Simulation summary

| Formula | Symmetry | System | Functional | Remark | Result | expt. |
|---|---|---|---|---|---|---|
| Pd5PtFe6 | P4/mmm | uniaxially strained by -0.8% along [100] | MACE-MPA-0 (machine-learned potential) | - | strain-induced change in total energy 0.668 meV atom⁻¹; σ (uniaxial, tension positive) -1.920 GPa | - |
| ZrS2 | - | sheet, -0.75% uniaxial strain along a shortest lattice vector | DFT-LDA | - | strain-induced change in total energy 0.538 meV atom⁻¹; uniaxial membrane stress (negative in compression) -0.627 N/m | - |
| BAs | P63/mmc | - | DFT-LDA | doubtful | C44 6.95 GPa; Hill-averaged Poisson ratio 0.223 | BAs (cubic, F-43m): Poisson's ratio = 0.22 |
| ordered NiSe0.5Te0.5 | P-3m1 | cell parameters taken from Cr2SeTe | SCAN | doubtful | average DOS within approximately ±0.2 eV of the Fermi level 0.749 states/eV per atom | - |
| Fe2W | P63/mmc | - | r²SCAN | - | average DOS within approximately ±0.4 eV of the Fermi level 0.839 states/eV per atom; spin polarisation near the Fermi level -7.09 %; highest spin moment of any atom 2.546 μB | - |
| 3C-SiC | F-43m | at 5 GPa | Tersoff (force field) | - | average volume per atom 10.1 Å³ per atom | SiC (F-43m) at ambient pressure: volume = 10.35 Å³/atom (diffraction) |
| Bi2Te2S | R3m | - | rev-vdW-DF2 | - | computed E_gap 0.40 eV | Bi2Te2S (R-3m): band gap = 0.22 eV (polycrystal, from the Seebeck coefficient against temperature) |
| ordered Al0.25In0.75As | P-43m | +3% [110]/[001] shear strain | DFT-LDA | - | strain-induced change in total energy 2.994 meV atom⁻¹; shear stress 1.214 GPa | - |
| Pt4MgLi | P-6 | - | PW91 | - | computed E_gap 0.00 eV | - |
| hexagonal Gd2O3 | P-3m1 | - | GGA-PBE | - | polycrystalline shear modulus in the Voigt-Reuss-Hill approximation 40.06 GPa; polycrystalline Young's modulus (Hill) 109.2 GPa; C11 225.2 GPa; C12 131.9 GPa; C13 89.66 GPa; C33 160.5 GPa | Gd2O3 (C2/m): shear modulus = 58.8 GPa (polycrystal, room-temperature moduli extrapolated linearly to zero porosity), Young's modulus = 157 GPa (powder, sonic resonance) |
| titanium monofluoride | P42/mmc | at p = 10 GPa | DFT-LDA | - | average volume per atom 12.1 Å³ per atom | - |
| TiLiO3 | P4mm | - | GGA-PBEsol | - | lowest optical phonon frequency at Γ (imaginary shown as negative) 166.0 1/cm | - |
| VCoNiSi3 | R3m | - | PET-OMat-S (machine-learned potential) | - | lowest optical phonon frequency at Γ (imaginary shown as negative) 78.99 1/cm | - |
| WTiO5 | Amm2 | - | DFT-LDA | - | average volume per atom 12.7 Å³ per atom | - |
| HfTeS2 | - | atomically thin sheet | GGA-PBE | doubtful | average DOS within approximately ±0.2 eV of the Fermi level 0.051 states/eV per atom | - |
| ZnPbI4 | P3m1 | - | PET-OMat-S+D3(BJ) (machine-learned potential) | - | average volume per atom 35.8 Å³ per atom | - |
| LaMg2 | P63/mmc | - | GGA-PBEsol | - | average DOS within approximately ±0.2 eV of the Fermi level 0.976 states/eV per atom | - |
| BCT-zinc oxide | - | - | GW (G₀W₀@PBE) | - | computed E_gap 1.80 eV | ZnO (phase not stated): band gap = 3.2 eV (probably optical gap) |
| Al2LuLaO6 | I-42m | biaxially strained by -1% in the (001) plane | GGA-PBEsol | - | a 5.178 Å; unit-cell parameter c 7.560 Å; mass density 7.601 g/cm³; mean NN distance 1.980 Å; d_min(Lu–first shell) 2.255 Å; maximum distance from Lu to its first-shell neighbors 2.255 Å | - |
| Ge4SnC3 | P3m1 | biaxially strained by +1.5% in the (0001) plane | DFT-LDA | - | average volume per atom 15.4 Å³ per atom | - |
| Au3AsSe4 | I-42m | - | PET-OMat-S (machine-learned potential) | without LO-TO splitting | highest phonon wavenumber at q = 0 (without LO–TO splitting) 173 1/cm | - |
| Pd2Pt | I4/mmm | - | GGA-PBE | - | mass density 14.68 g/cm³; mean NN distance 2.791 Å; a 2.791 Å; unit-cell parameter c 11.85 Å; mean distance between the palladium site and the 12 closest atoms 2.792 Å | - |
| AlB5N6 | Amm2 | - | PET-OMat-S+D3(BJ) (machine-learned potential) | - | average volume per atom 10.1 Å³ per atom | - |
| AlNiCoTi | P4mm | - | GGA-PBE | - | E_form -0.52 eV per atom | - |
| ordered CdIn0.5Ga1.5O4 | R-3m | biaxially strained by +2.4% in the (0001) plane | MACE-MPA-0 (machine-learned potential) | - | average volume per atom 12.9 Å³ per atom | - |
| SnMgO2 | P4mm | - | r²SCAN | doubtful: it includes the strain energy of another functional's geometry | E_form -1.89 eV per atom | - |
| K2Au2GeSe4 | Fddd | - | GGA-PBEsol | - | computed E_gap 1.21 eV | - |
| ErCsSe4 | P4/nbm | uniaxially strained by -1.6% along [001] | GGA-PBEsol | not the ground state | total magnetic moment per atom 0.45 μB/atom | - |
| VW3S8 | Pmm2 | +1.2% [001]/[100] shear strain | PBE+D3(BJ) | - | mean NN distance 2.377 Å; d_min(V–first shell) 2.337 Å; maximum distance from V to its first-shell neighbors 2.363 Å | - |
| TiSSe | P3m1 | - | PBE+D3(BJ) | - | lowest optical phonon frequency at Γ (imaginary shown as negative) 133.4 1/cm | - |
| SiGe | R-3m | +1.5% uniaxial strain along [0001], other dimensions held | revPBE | - | computed minimum direct energy gap 1.036 eV | - |
| InScYN3 | Imm2 | - | r²SCAN | doubtful: it includes the strain energy of another functional's geometry | E_form -1.35 eV per atom | - |